DFT results

Within GGA-PBEsol, ZrTiNbN3 [Imm2] (+1.6% biaxial strain in the (001) plane, other dimensions held) is found to have a mean density of states in a window of roughly ±0.2 eV centred on EF of 0.422 states/eV per atom.

AuCu2Sn [No. 187] was studied in GGA-PBE, where its mean density of states in a window of roughly ±0.2 eV centred on EF equals 0.410 states/eV per atom and its mean Fermi velocity ⟨vF⟩ equals 9.700 10⁵ m/s.

Ge2PbC3 [No. 156] (-2.25% uniaxial strain along [0001]) was studied in LDA, where its mean density of states in a window of roughly ±0.2 eV centred on EF equals 0.123 states/eV per atom, its E_strained − E_unstrained equals 7.454 meV per atom and its tension-positive uniaxial stress equals -8.161 GPa.

CuGeSb2S5 [No. 156] was studied in PBE+SOC, where its mean density of states in a window of roughly ±0.2 eV centred on EF equals 0.463 states/eV per atom.

Within GGA-PBE, K5NBr2 [No. 123] (on the lattice of K5NI2) (remark: doubtful) is found to have a mean density of states in a window of roughly ±0.2 eV centred on EF of 0.251 states/eV per atom.

Within AM05, MoB2 [No. 194] (+4.5% biaxial strain in the (11-20) plane) is found to have a mean density of states in a window of roughly ±0.2 eV centred on EF of 0.260 states/eV per atom.

Measurements on unstrained CrSb (B8_1 (NiAs type), P63/mmc) find an ordered moment of 2.7 μB (for Cr, given as 2S, below Neel point, neutron diffraction). CrSb [No. 194] (on the lattice of CrAs) was studied in LDA, where its mean density of states in a window of roughly ±0.2 eV centred on EF equals 0.733 states/eV per atom, its spin polarisation near the Fermi level equals 6.77 % and its highest spin moment of any atom equals 1.829 Bohr magnetons.

Within GGA-PBEsol, ZrReSi [No. 189] is found to have a mean density of states in a window of roughly ±0.2 eV centred on EF of 0.266 states/eV per atom.

Ag2NiSn [No. 225] (on the lattice of Cu2NiSn) was studied in GGA-PBE, where its mean density of states in a window of roughly ±0.2 eV centred on EF equals 0.386 states/eV per atom, its mean Fermi velocity ⟨vF⟩ equals 8.428 10⁵ m/s and its highest spin moment of any atom equals 0.000 Bohr magnetons.

ordered Sn0.5Si1.5GeC [No. 6] (+1.2% shear strain between [001] and [010]) was studied in LDA (remark: doubtful: the k-mesh, or the interpolation on it, may be too coarse), where its mean density of states in a window of roughly ±0.2 eV centred on EF equals 0.229 states/eV per atom.

Within GFN1-xTB (tight binding), Si2CGe [No. 31] (remark: doubtful: it relaxed to a cell whose proportions differ from the given one's by over 8%) is found to have a mean density of states in a window of roughly ±0.2 eV centred on EF of 0.071 states/eV per atom.

Mg4PbSi [R3m] (on the lattice of In4PbSi) was studied in GGA-PBEsol, where its mean density of states in a window of roughly ±0.2 eV centred on EF equals 0.460 states/eV per atom.

Within GGA-PBE, CdPbO2 [P4/mmm] (on the lattice of CdHgO2) is found to have a mean density of states in a window of roughly ±0.2 eV centred on EF of 0.103 states/eV per atom.

RhCuAl2 [P4/mmm] (-2% biaxial strain in the (001) plane) was studied in WC, where its mean density of states in a window of roughly ±0.2 eV centred on EF equals 0.284 states/eV per atom and its mean Fermi velocity ⟨vF⟩ equals 7.455 10⁵ m/s.

ordered Hf0.2Ti0.8N [No. 87] (-2.4% uniaxial strain along [100], other dimensions held) was studied in GGA-PBEsol, where its mean density of states in a window of roughly ±0.2 eV centred on EF equals 0.402 states/eV per atom.

L12 ScAl3 [No. 221] was studied in LDA, where its mean density of states in a window of roughly ±0.2 eV centred on EF equals 0.344 states/eV per atom and its mean Fermi velocity ⟨vF⟩ equals 6.898 10⁵ m/s.

Within LDA, CuPt [No. 123] (at 1.5 GPa) (remark: doubtful) is found to have a mean density of states in a window of roughly ±0.2 eV centred on EF of 0.928 states/eV per atom.

A 2D sheet of NbSe2 was studied in GGA-PBEsol, where its mean density of states in a window of roughly ±0.2 eV centred on EF equals 0.869 states/eV per atom.

Within GGA-PBEsol, WZrSi2 [No. 26] (remark: doubtful: it relaxed to a cell whose proportions differ from the given one's by over 8%) is found to have a mean density of states in a window of roughly ±0.2 eV centred on EF of 0.661 states/eV per atom.

Within PBEsol+SOC, B2 InY (on the lattice of MgY) is found to have a mean density of states in a window of roughly ±0.2 eV centred on EF of 0.599 states/eV per atom and a mean Fermi velocity ⟨vF⟩ of 4.523 10⁵ m/s.

In experiments on Pd3Fe (Pm-3m), the ordered moment is 3 μB (for Fe, neutron diffraction). L12 Pd3Fe [No. 221] was studied in GGA-PBE, where its mean density of states in a window of roughly ±0.2 eV centred on EF equals 0.867 states/eV per atom, its mean Fermi velocity ⟨vF⟩ equals 3.070 10⁵ m/s, its spin polarisation near the Fermi level equals -47.58 % and its highest spin moment of any atom equals 3.276 Bohr magnetons.

In the lab, VC (Fm-3m) shows a shear modulus of 157 GPa (298 K) and a Young's modulus of 430 GPa (cubic). Within GGA-PBEsol, rock-salt VC [No. 225] is found to have a mean density of states in a window of roughly ±0.2 eV centred on EF of 0.549 states/eV per atom, a mean Fermi velocity ⟨vF⟩ of 4.760 10⁵ m/s, a Hill-averaged shear modulus GH of 225.7 GPa, a VRH Young's modulus of 551.7 GPa, a stiffness matrix element C11 of 705.8 GPa and a stiffness matrix element C12 of 143.8 GPa.

Within WC, Hf2Au [No. 139] (+3% biaxial strain in the (001) plane) is found to have a mean density of states in a window of roughly ±0.2 eV centred on EF of 0.477 states/eV per atom, a mean Fermi velocity ⟨vF⟩ of 3.975 10⁵ m/s, an E_strained − E_unstrained of 16.35 meV per atom and a mean in-plane normal stress in the tension-positive convention of 4.083 GPa.

Within GGA-PBEsol, CdCuGeSiO6 [No. 146] is found to have a mean density of states in a window of roughly ±0.2 eV centred on EF of 0.310 states/eV per atom, a spin polarisation near the Fermi level of -99.42 % and a highest spin moment of any atom of 0.598 Bohr magnetons.